At the r²SCAN+rVV10 level, Na6PdI8 [I4/mmm, #139] shows a volume of 33 Å³/atom.
At the DFT (PBE) level, zircon-type cerium(IV) silicate (spin-restricted) shows a volume of 13 Å³/atom. Experiment gives CeSiO4 (I41/amd) a volume of 12.49 Å³/atom (diffraction).
At the DFT (PBE) level, Ba2NI [R-3m, #166] shows a volume of 32 Å³/atom.
At the r2SCAN meta-GGA level, ReOs9 [R3m] shows a volume of 14 Å³/atom.
At the r2SCAN meta-GGA level, VFeCoBe [R-3m, #166] shows a volume of 10 Å³/atom.
According to r²SCAN+rVV10, TlAsS2 [P-1, #2] (spin-restricted) has a volume of 26 Å³/atom. In the lab, TlAsS2 (P21/c) shows a volume of 25.65 Å³/atom (diffraction).
At the r2SCAN meta-GGA level, NbMn2Si2 [I4/mmm, #139] shows a volume of 14 Å³/atom.
At the DFT (PBE) level, LaAlS3 [Pnma] shows a volume of 21 Å³/atom.
According to r²SCAN+U, NiTa2O6 [P42/mnm] has a volume of 11 Å³/atom. Experimentally, it has a volume of 11.33 Å³/atom (diffraction).
According to HSE06 hybrid DFT, Cs2MoO4 [C2/m] has a volume of 24 Å³/atom. In the lab, Cs2MoO4 (Pnma) shows a volume of 23.15 Å³/atom (diffraction).
At the DFT (PBE) level, In2ZrF6 [P42/m] shows a volume of 29 Å³/atom.
At the HSE06 hybrid DFT level, SrHfN2 [I4_1/amd, #141] shows a volume of 14 Å³/atom.
At the r²SCAN+D4 level, (PH3Cl2)(ICl) [P-1, #2] shows a volume of 21 Å³/atom.
At the r2SCAN meta-GGA level, MgRh2Se4 [Fd-3m] shows a volume of 21 Å³/atom.
At the r²SCAN+rVV10 level, V6SeS11 [Pmn2_1, #31] shows a volume of 18 Å³/atom.
According to DFT (PBEsol), La2CdSn2 [P4/m, #83] has a volume of 29 Å³/atom.